DFT results

Nb3VSe8 [P3m1], +3.38% shear strain between [0001] and [1-100] by HSE06 → highest spin magnetic moment among all atomic sites 1.246 μ_B
chromium tantalate (CrTaO4) [Cmmm] by r2SCAN → highest spin magnetic moment among all atomic sites 2.833 μ_B
manganese orthosilicate (Mn2SiO4) [Fd-3m] by AM05 (remark: not the ground state) → highest spin magnetic moment among all atomic sites 4.434 μ_B; vs measured: Mn2SiO4 (orthorhombic, Pnma): ordered moment = 5 μB (for Mn, 4.2 K)
nickel bromide (NiBr2) [P-3m1], external pressure of 3 GPa by PBE → highest spin magnetic moment among all atomic sites 1.370 μ_B; vs measured: NiBr2 (R-3m) at ambient pressure: ordered moment = 2 μB (for Ni)
Gd2SiWO8 [I-4], external pressure of 8 GPa by PBEsol → highest spin magnetic moment among all atomic sites 6.783 μ_B
MnI2 [P-3m1], at 4 GPa by r2SCAN (remark: not the ground state) → highest spin magnetic moment among all atomic sites 4.335 μ_B; vs measured: MnI2 (trigonal, P-3m1) at ambient pressure: ordered moment = 4.6 μB (for Mn, 1.3 K)
RbK2Mn2F7 [I4/mmm], under biaxial strain of +1.5% in the (001) plane by PBE0 (remark: not the ground state) → highest spin magnetic moment among all atomic sites 4.231 μ_B
NaCoMo2O8 [P-1] by r2SCAN → highest spin magnetic moment among all atomic sites 3.080 μ_B
Li2HgCrF7 [Ima2] by PBE+U → highest spin magnetic moment among all atomic sites 2.900 μ_B
cubic perovskite potassium nickel trifluoride, under biaxial strain of -0.75% in the (001) plane by PBE (remark: not the ground state) → highest spin magnetic moment among all atomic sites 1.679 μ_B, strain energy 0.780 meV per atom, average of the two in-plane principal stresses (tension taken as positive) -1.197 GPa; vs measured: unstrained KNiF3 (perovskite, Pm-3m): ordered moment = 1.9 μB (for Ni, neutron diffraction)
sodium manganese dioxide (NaMnO2) [P-1], under biaxial strain of -1% in the (001) plane by PBEsol → highest spin magnetic moment among all atomic sites 3.450 μ_B, strain energy 1.882 meV per atom, average of the two in-plane principal stresses (tension taken as positive) -2.552 GPa; vs measured: unstrained NaMnO2 (P-1): ordered moment = 2.92 μB (for Mn, neutron powder diffraction)
CsBe3MnF9 [P-6c2] by r2SCAN → highest spin magnetic moment among all atomic sites 4.650 μ_B
TiF3, sheet, -1% biaxial strain in its plane by HSEsol → highest spin magnetic moment among all atomic sites 0.929 μ_B
TlBiCr2O6 [Pmm2], on the lattice of TlBiMo2O6 by HSE06 → highest spin magnetic moment among all atomic sites 2.639 μ_B
CuNiWO4 [Cmcm] by r2SCAN → highest spin magnetic moment among all atomic sites 1.630 μ_B
zircon gadolinium vanadate, (001) biaxial strain, ε∥ = +2%, ε⊥ = 0 by PBE → highest spin magnetic moment among all atomic sites 6.781 μ_B, strain energy 7.381 meV per atom, average of the two in-plane principal stresses (tension taken as positive) 4.315 GPa